formula, space group, case, theory, computed band-gap energy [eV], experimental value
orthorhombic intermetallic Hf2Al3, "Fdd2, No. 43", -, DFT-PBEsol, 0.00, -
orthorhombic W2MoSi6 (tungsten molybdenum silicide), "C222, No. 21", "(001) surface plane, 13.3 Å film", HSEsol, 0.00, -
rhombohedral ordered LiTa0.5Nb0.5O3, "R-3, No. 148", -, revPBE, 2.72, -
orthorhombic SnO2 (tin oxide), "Pbca, No. 61", "(010) surface plane, 9.7 Å film", PBE+D3, 1.56, bulk SnO2 (P42/mnm): band gap 3.5 eV (approximate)
cubic SnOS (001), "P213, No. 198", 11.5 Å film, HSE06@PBE, 1.98, -
GaSb, -, "(110) film, about 9 Å thick", HSE06@PBE, 0.95, -
rhombohedral Cr2Te3 (chromium telluride), "R-3, No. 148", "(11-20) surface plane, 13.5 Å film", DFT-PBEsol, 0.00, -
face-centered cubic Rh (001), -, 5.7 Å film, DFT-PBE, 0.00, "bulk Rh (Fm-3m): band gap 0 eV (a metal, no gap)"